How well do first-principles methods describe NdGaO3 (Pnma)?

Density. Measurements give 7.57 g/cm³ (orthorhombic, single crystal). Calculations give 7.52 g/cm³ with r2SCAN, 7.621 g/cm³ with PBEsol, 7.53 g/cm³ with HSE06 and 7.58 g/cm³ with r²SCANh.

Debye temperature. In the lab it is 514.2 K (77 K, from elastic constants, ultrasonic elastic constants). Calculations give 511 K with r²SCAN+rVV10, 490 K with B3LYP, 508 K with PBE0, 499 K with LAK, 486 K with vdW-DF-cx, 497 K with LDA, 511 K with r²SCAN+D4, 507 K with HSE06, 468 K with PBE, 490 K with MS2, 485 K with PBEsol, 464 K with rVV10, 506 K with r2SCAN and 465 K with BEEF-vdW.

Electronic dielectric constant. In the lab it is 4.22 (along b, polarized infrared reflectance), 4.04 (along a, polarized infrared reflectance), 4.41 (along c, 295 K, infrared generalized ellipsometry) and 4.08 (along b, 295 K, infrared generalized ellipsometry). Calculations give 4.24 with HSE06, 4.13 with r²SCAN shifted to the HSE06 gap, 4.24 with HSE06, on the structure from r²SCAN, 4.27 with r²SCANh and 4.46 with r2SCAN.

Shear modulus. In the lab it is 92.4 GPa (77 K, ultrasonic elastic constants). Calculations give 90 GPa with r2SCAN.

Static dielectric constant. Measurements give 22 (at microwave frequency). Calculations give 19.7 with r²SCANh and 20.2 with r2SCAN.

Lattice thermal conductivity at 300 K. Measurements give 5.9 W/(m K) (thermal conductivity, 295 K, dc heated bar) and 6.8 W/(m K) (thermal conductivity, 295 K, dc heated bar). Calculations give 6.4 W/(m K) with r2SCAN and 6.29 W/(m K) with Boltzmann equation in the hybrid HSE06.

Volume. Experiment gives 11.44 Å³/atom (diffraction). Calculations give 11.68 Å³/atom with revTPSS, 11.35 Å³/atom with r²SCAN0, 11.55 Å³/atom with HSE06, 11.26 Å³/atom with HSEsol, 11.73 Å³/atom with optB86b-vdW, 11.76 Å³/atom with rev-vdW-DF2, 11.57 Å³/atom with r2SCAN, 11.55 Å³/atom with PBE0, 11.42 Å³/atom with PBEsol, 12.71 Å³/atom with vdW-DF2, 11.18 Å³/atom with LDA, 11.99 Å³/atom with PBE, 12.42 Å³/atom with BLYP and 12.17 Å³/atom with rVV10.

Bulk modulus. In the lab it is 177 GPa (GdFeO3-type perovskite, isothermal, from high-pressure compression) and 190 GPa (77 K, ultrasonic elastic constants). Calculations give 187 GPa with r2SCAN.

Band gap. In the lab it is 3.8 eV (single crystal). Calculations give 2.31 eV with LAK, 6.16 eV with PBE0 and 0.36 eV with PBEsol.